Computed values

Crystal, Space group, Case, Method, Remark, Result, experiment
CuBi, P6₃/mmc, "(10-10) surface plane, d_slab = 3.8 Å", PBEsol, -, work function 3.61 eV, -
AlGa₃Te₂SeS, P3m1, -, LDA, doubtful: it includes the strain energy of another functional's geometry, energy of mixing from Ga4Te2SeS and Al4Te2SeS in the P3m1 structure 11.92 meV/atom, -
CuPt-ordered InGaAs2, R3m, "(11-20) surface, 8.4 Å film", PET-OMat-S (machine-learned potential), -, surface energy 0.45 J/m², -
InGaBAs3, P3m1, -, LDA, -, density of states within about 0.4 eV of the Fermi level 0.075 states/eV per atom, -
In2SeS, Pmn21, -, PET-MAD-S 1.6+D3(BJ) (machine-learned potential), -, formation energy -0.70 eV per atom, -
MgZn₂O₃, P3m1, "point defect N_O (next to 3 Mg and 1 Zn), 8.33% N doping", r²SCAN, doubtful, largest spin moment on one atom 0.508 μB, -
Ta, Im-3m, "(110) surface, 11.7 Å film", PBE, -, work function 4.74 eV, "work function 4.8 eV (bcc, single crystal, (110) face, thermionic emission)"
Ca₃GaAl₂Sb, Imm2, "(100) surface plane, d_slab = 6.5 Å", LDA, doubtful: it includes the strain energy of another functional's geometry, surface energy 0.86 J/m², -
chalcopyrite MgSiN₂, -, "(110) surface plane, d_slab = 9.8 Å", r²SCAN, -, calculated smallest direct gap 3.326 eV, "MgSiN2 (Pna21): smallest direct gap 6.35 eV (film, optical transmittance)"
theta-Al₂O₃, -, -, SevenNet-l3i5 (machine-learned potential), -, formation energy -3.01 eV per atom, "Al2O3 (corundum, R-3c): formation enthalpy -1675 kJ/mol, or -3.4726 eV/atom (298 K)"
SnS₂, -, 2D form, PBE, -, ionization energy 6.81 eV, -
GeSb₂Te₄, R-3m, "point defect Si_Sb, 1-in-8 replacement", PBEsol, -, lattice constant a 4.192 Å; lattice constant c 39.24 Å; mean distance from the doped site to its 6 nearest neighbours 2.891 Å; change in volume per atom -1.488 %, -
Ti₂InC, P6₃/mmc, "(11-20) surface plane, d_slab = 4.7 Å", PBE, -, density of states within about 0.2 eV of the Fermi level 0.881 states/eV per atom, -
delta-HfN, -, -, WC, -, bulk modulus 287 GPa, bulk modulus 260 GPa
Zr₄CN₃, Pm-3m, -, PBEsol, -, lattice constant a 4.584 Å, -
CuSnO₂, P4/nmm, "(100) surface plane, d_slab = 3.8 Å", PBE, doubtful: it includes the strain energy of another functional's geometry, surface energy 0.35 J/m², -